DFT results

compound & symmetry & system & theory & remark & result & experiment \\
\hline
Mn2AlSi & P4/mmm & - & r2SCAN+rVV10 & - & net magnetic moment μ 0.7 μB/atom & - \\
HfTiCu & P4/mmm & - & PET-MAD-S 1.6 (machine-learned potential) & without LO-TO splitting & ω_max(Γ) 247 cm^-1 & - \\
Hf6NO & P-31c & - & HSE & - & density of states N(E) averaged over approximately E_F ± 0.4 eV 0.364 states/eV per atom & - \\
LaZnSi & P6_3/mmc & neutral vacant Zn site, relative to the pure elements, supercell of 24 atoms & r2SCAN+SOC & - & defect formation energy 1.7 eV & - \\
spinel Mg2VO4 & - & vanadium-site Li, x_Li = 25% & OFR2 & - & density of states N(E) averaged over approximately E_F ± 0.4 eV 0.116 states/eV per atom; total spin moment m_s of the cell 0.001 μ_B; largest single-site spin moment (m_max) 0.000 μ_B & - \\
Ba3SrAu2O & Immm & - & r²SCAN & - & mean bond length at the Sr site for 2-fold coordination 2.496 Å & - \\
A15 Nb3Sn & Pm-3n & Au substituting for Sn, 1 in 8 & HSE & - & density of states N(E) averaged over approximately E_F ± 0.4 eV 0.881 states/eV per atom & - \\
zircon-type LuVO4 & I41/amd & Nb substituting for Lu, 1 in 6 & DD-RSH-CAM & - & calculated widest band gap in the vicinity of the Fermi level 4.253 eV; calculated energy of the lowest unoccupied state relative to the highest occupied state 1.277 eV & undoped LuVO4 (I41/amd): band gap 3.76 eV (optical absorption) \\
Mn3Si & Fm-3m & - & SCAN+rVV10 & doubtful: the run may have ended in a false, metastable or unconverged electronic or spin state & density of states N(E) averaged over approximately E_F ± 0.4 eV 0.530 states/eV per atom; spin polarization around the Fermi energy -58.15 %; largest single-site spin moment (m_max) 1.425 μ_B & ordered moment 0.19 μB (D0_3, for Mn, 4.2 K, B/D sites) \\
(010) Cd4ZnTe5 surface & Cm & thickness t = 6.8 Å & GGA-PBEsol & - & surface formation energy 0.3 J/m² & - \\
Mn2Te3 & P63/mcm & (10-11) surface, 4.0 Å film & GGA-PBEsol & - & density of states N(E) averaged over approximately E_F ± 0.2 eV 0.610 states/eV per atom; spin polarization around the Fermi energy 14.19 %; largest single-site spin moment (m_max) 3.261 μ_B & - \\
(0001) α-gallia surface & - & thickness t = 4.5 Å & PBEsol+D3 & - & IP 6.1 eV & - \\